DFT results

[PBEsol] ZrSiO4 (I41/amd): cell length a = 6.617 Å, cell length c = 5.979 Å, theoretical density = 4.651 g/cc, average nearest-neighbor distance = 1.714 Å [measured: a = 6.604, c = 5.979 Å (zircon, powder, synthetic, undoped, X-ray diffraction), density = 4.6 g/cm³ (zircon, 298 K)]
[LDA] TaMnIrAl (F-43m): cell length a = 6.010 Å, theoretical density = 13.92 g/cc, average nearest-neighbor distance = 2.602 Å
[PBE] rosiaite-type SrSb2O6, (0001) in-plane biaxial strain of -3.6%: cell length a = 5.161 Å, cell length c = 5.652 Å, theoretical density = 5.441 g/cc, average nearest-neighbor distance = 2.057 Å, shortest Sb–neighbor distance in the first coordination shell = 1.997 Å, maximum distance from Sb to its first-shell neighbors = 1.997 Å [measured: unstrained SrSb2O6 (P-31m): a = 5.272, c = 5.366 Å]
[PBE+D3(BJ)] W3ZrSe8 (Pmm2), uniaxially strained by -0.5% along [001]: cell length a = 3.353 Å, unit-cell edge length b = 12.70 Å, cell length c = 5.816 Å, theoretical density = 8.545 g/cc, average nearest-neighbor distance = 2.555 Å, shortest Se–neighbor distance in the first coordination shell = 2.543 Å
[PBEsol] ordered In0.75Ga0.25P (Pmmm), P = 1.5 GPa: cell length a = 3.765 Å, unit-cell edge length b = 3.787 Å, cell length c = 10.90 Å, theoretical density = 5.750 g/cc, average nearest-neighbor distance = 2.688 Å, shortest P–neighbor distance in the first coordination shell = 2.577 Å
[rev-vdW-DF2] B2NAs (P-6m2): cell length a = 3.044 Å, theoretical density = 3.408 g/cc, average nearest-neighbor distance = 1.757 Å
[PBEsol] GeSi7 (R3m), +1.6% biaxial strain in the (0001) plane: cell length a = 3.923 Å, cell length c = 37.53 Å, theoretical density = 2.682 g/cc, average nearest-neighbor distance = 2.363 Å, shortest Si–neighbor distance in the first coordination shell = 2.348 Å, maximum distance from Si to its first-shell neighbors = 2.403 Å
[PBE] RhCo6Ni5 (P3m1), uniaxially strained by -0.8% along [0001]: cell length a = 2.536 Å, cell length c = 24.18 Å, theoretical density = 9.243 g/cc, average nearest-neighbor distance = 2.463 Å, shortest Rh–neighbor distance in the first coordination shell = 2.536 Å, maximum distance from Rh to its first-shell neighbors = 2.615 Å
[PBE] corderoite (Hg3S2Cl2) (I213), P = 1 GPa: cell length a = 9.085 Å, theoretical density = 6.527 g/cc, average nearest-neighbor distance = 2.567 Å, shortest S–neighbor distance in the first coordination shell = 2.435 Å, maximum distance from S to its first-shell neighbors = 2.435 Å, change in cell volume = -3.763 % [measured: Hg3S2Cl2 (I213) at ambient pressure: density = 6.8 g/cm³ (single crystal); Hg3S2Cl2 (cubic, I213) at ambient pressure: a = 8.94 Å]
[PBEsol] ordered Hf0.5Ti0.5OS (Cmmm), P = 16 GPa: cell length a = 6.488 Å, unit-cell edge length b = 8.410 Å, cell length c = 3.054 Å, theoretical density = 6.428 g/cc, average nearest-neighbor distance = 2.088 Å, shortest O–neighbor distance in the first coordination shell = 1.942 Å
[PBE] Mn3FeP4 (Pm), (010) in-plane biaxial strain of +0.75%: cell length a = 5.210 Å, unit-cell edge length b = 3.110 Å, cell length c = 5.860 Å, theoretical density = 6.026 g/cc, average nearest-neighbor distance = 2.265 Å, shortest Fe–neighbor distance in the first coordination shell = 2.240 Å
[PBE] double perovskite Ba2ZnOsO6: cell length a = 8.172 Å, theoretical density = 7.623 g/cc, average nearest-neighbor distance = 2.153 Å [measured: a = 8.098 Å (powder, 295 K, X-ray diffraction)]
[PBE] Co2Ni2B3 (C2/c): cell length a = 6.302 Å, unit-cell edge length b = 4.901 Å, cell length c = 7.720 Å, β (conventional cell) = 100.2 degrees
[r²SCAN] WNbTe4, sheet: cell length a = 3.375 Å, unit-cell edge length b = 6.552 Å, average nearest-neighbor distance = 2.777 Å, thickness d from the bottommost to the topmost atom = 4.255 Å, shortest Nb–neighbor distance in the first coordination shell = 2.759 Å, maximum distance from Nb to its first-shell neighbors = 2.950 Å
[r²SCAN] ordered IrNi3Ge0.5Si3.5 (Pm), (001) in-plane biaxial strain of +1%: cell length a = 5.249 Å, unit-cell edge length b = 3.447 Å, cell length c = 11.41 Å, theoretical density = 8.094 g/cc, average nearest-neighbor distance = 2.315 Å, shortest Ir–neighbor distance in the first coordination shell = 2.337 Å
[PBE] Mg2YVO6 (Cc): cell length a = 11.20 Å, unit-cell edge length b = 8.244 Å, cell length c = 5.914 Å, theoretical density = 3.715 g/cc, average nearest-neighbor distance = 1.913 Å, β (conventional cell) = 111.3 degrees
[PBE] CoNi3Si8 (Cmmm): cell length a = 7.663 Å, unit-cell edge length b = 10.80 Å, cell length c = 3.820 Å, theoretical density = 4.829 g/cc, average nearest-neighbor distance = 2.324 Å, shortest Co–neighbor distance in the first coordination shell = 2.310 Å
[PBE+D3(BJ)] Mg2Br3I (P3m1), +3% uniaxial strain along [11-20]: cell length a = 3.909 Å, cell length c = 12.70 Å, theoretical density = 4.030 g/cc, average nearest-neighbor distance = 2.701 Å, shortest I–neighbor distance in the first coordination shell = 2.848 Å, maximum distance from I to its first-shell neighbors = 2.881 Å
[PBEsol] Co3Pd (Pmmm): cell length a = 2.571 Å, unit-cell edge length b = 3.480 Å, cell length c = 5.178 Å, theoretical density = 10.15 g/cc, average nearest-neighbor distance = 2.416 Å
[r²SCAN] ordered Cd0.5Hg0.25Zn0.25S (P3m1): cell length a = 4.068 Å, cell length c = 13.45 Å, theoretical density = 5.332 g/cc, average nearest-neighbor distance = 2.470 Å, shortest Cd–neighbor distance in the first coordination shell = 2.525 Å, maximum distance from Cd to its first-shell neighbors = 2.534 Å
[PBE] ordered Hg0.5Zn0.5Se0.5Te0.5 (R3m), (0001) in-plane biaxial strain of +1.2%: cell length a = 4.453 Å, cell length c = 21.27 Å, theoretical density = 6.444 g/cc, average nearest-neighbor distance = 2.595 Å, shortest Se–neighbor distance in the first coordination shell = 2.472 Å, maximum distance from Se to its first-shell neighbors = 2.733 Å
[r²SCAN] Ga2AlSbAs2 (Cm): cell length a = 13.66 Å, unit-cell edge length b = 4.123 Å, cell length c = 5.824 Å, theoretical density = 4.898 g/cc, average nearest-neighbor distance = 2.486 Å, β (conventional cell) = 115.1 degrees
[PBE] IrCoGeSi (P21), (001) in-plane biaxial strain of -1.5%: cell length a = 4.637 Å, unit-cell edge length b = 4.588 Å, cell length c = 4.896 Å, theoretical density = 11.22 g/cc, average nearest-neighbor distance = 2.378 Å, shortest Si–neighbor distance in the first coordination shell = 2.370 Å
[PBEsol] TiSnSe4, free-standing 2D crystal: cell length a = 3.581 Å, unit-cell edge length b = 6.529 Å, average nearest-neighbor distance = 2.583 Å, thickness d from the bottommost to the topmost atom = 3.151 Å
[PBEsol] Zn4SeS3 (P-43m), at 5 GPa: cell length a = 5.324 Å, theoretical density = 4.805 g/cc, average nearest-neighbor distance = 2.295 Å, shortest S–neighbor distance in the first coordination shell = 2.285 Å, maximum distance from S to its first-shell neighbors = 2.285 Å, change in cell volume = -5.662 %
[PBEsol] ZrTi3O8 (Cm), +3% biaxial strain in the (010) plane: cell length a = 10.87 Å, unit-cell edge length b = 3.745 Å, cell length c = 7.878 Å, theoretical density = 4.021 g/cc, average nearest-neighbor distance = 1.921 Å, shortest Ti–neighbor distance in the first coordination shell = 1.860 Å
[PBEsol] tetrataenite (NiFe), (001) in-plane biaxial strain of +2%: cell length a = 2.522 Å, cell length c = 3.454 Å, theoretical density = 8.654 g/cc, average nearest-neighbor distance = 2.483 Å, shortest Fe–neighbor distance in the first coordination shell = 2.483 Å, maximum distance from Fe to its first-shell neighbors = 2.522 Å [measured: unstrained NiFe (tetrataenite, P4/mmm): density = 8.28 g/cm³; unstrained NiFe (tetrataenite, tetraauricupride type, P4/mmm): a = 2.533, c = 3.582 Å (primitive tetragonal cell, Z=1)]
[r²SCAN] ferroelectric LiNbO3, uniaxially strained by -2% along [1-100]: cell length a = 5.067 Å, cell length c = 13.95 Å, theoretical density = 4.692 g/cc, average nearest-neighbor distance = 1.903 Å, shortest O–neighbor distance in the first coordination shell = 1.867 Å, maximum distance from O to its first-shell neighbors = 2.267 Å [measured: unstrained LiNbO3 (R3c): a = 5.15, c = 13.867 Å (298 K); unstrained LiNbO3 (trigonal 3m, R3c): density = 4.64 g/cm³ (single crystal)]
[PBEsol] NbCrAlC (P63mc): cell length a = 2.975 Å, cell length c = 13.15 Å, theoretical density = 6.058 g/cc, average nearest-neighbor distance = 2.186 Å
[PBEsol] ordered HfSn0.5Ge0.5O4 (Immm), uniaxially strained by +1.2% along [100]: cell length a = 6.317 Å, unit-cell edge length b = 6.620 Å, cell length c = 6.683 Å, theoretical density = 8.037 g/cc, average nearest-neighbor distance = 1.976 Å, shortest Hf–neighbor distance in the first coordination shell = 2.047 Å
[r²SCAN+rVV10] HfPtSe4 (C2/m), +1% biaxial strain in the (100) plane: cell length a = 13.46 Å, unit-cell edge length b = 3.765 Å, cell length c = 6.267 Å, theoretical density = 7.907 g/cc, average nearest-neighbor distance = 2.572 Å, shortest Se–neighbor distance in the first coordination shell = 2.549 Å
[rVV10] GeBi4Te7 (P-3m1): cell length a = 4.458 Å, cell length c = 24.25 Å, theoretical density = 7.168 g/cc, average nearest-neighbor distance = 3.122 Å, shortest Te–neighbor distance in the first coordination shell = 3.077 Å, maximum distance from Te to its first-shell neighbors = 3.326 Å [measured: a = 4.351 Å (trigonal), density = 7.638 g/cm³ (trigonal, calculated from X-ray cell)]